Simulation summary

Within PBEsol, LuKO2 (space group R-3m) is found to have an average volume per atom of 17.6 Å3/atom.
Within mBEEF, V5Ge (space group Cmmm) (at 15 GPa) is found to have an average volume per atom of 12.4 Å3/atom.
Within MS2, ZrZnGa2 (space group P4/mmm) is found to have an average volume per atom of 16.3 Å3/atom.
Within PBEsol, MgZn6In (space group P-6m2) is found to have an average volume per atom of 16.3 Å3/atom.
Within PBEsol, Y3PdIn2 (space group P-3m1) is found to have an average volume per atom of 24.1 Å3/atom.
Within LDA, RbMgSb (space group P4/nmm) (at 1 GPa) is found to have an average volume per atom of 30.7 Å3/atom.
Within PBEsol, SrPd2P2 (space group I4/mmm) is found to have an average volume per atom of 17.1 Å3/atom. In the lab, it shows a volume of 17.48 Å³/atom (diffraction).
Within HSE06, BeInAlS4 (space group I-4) is found to have an average volume per atom of 20.9 Å3/atom.
HfV3P2 (space group I4mm) was studied in r2SCAN, where its average volume per atom equals 14.0 Å3/atom.
Within HSE06, tetragonal HfO2 (+1.5% uniaxial strain parallel to [001]) is found to have an average volume per atom of 11.0 Å3/atom. Experimentally, unstrained HfO2 (P21/c) has a volume of 11.53 Å³/atom (diffraction).
Al6BP7 (space group R3m) was studied in r2SCAN, where its average volume per atom equals 19.4 Å3/atom.
ordered W0.75Mo0.25S0.75Se1.25 (space group P3m1) (ε_biax = -2% in the (0001) plane) was studied in r2SCAN+D3(BJ), where its average volume per atom equals 18.9 Å3/atom.
Pt8NiAg (space group P2/m) was studied in r2SCAN (remark: doubtful), where its average volume per atom equals 15.1 Å3/atom.
Al5NAs4 (space group R3m) was studied in HSE06, where its average volume per atom equals 20.2 Å3/atom.
ScSb2O4Cl (space group P4/mmm) was studied in SCAN+rVV10, where its average volume per atom equals 14.4 Å3/atom.
Sr2PdIn3 (space group Cm) was studied in HISS, where its average volume per atom equals 27.8 Å3/atom.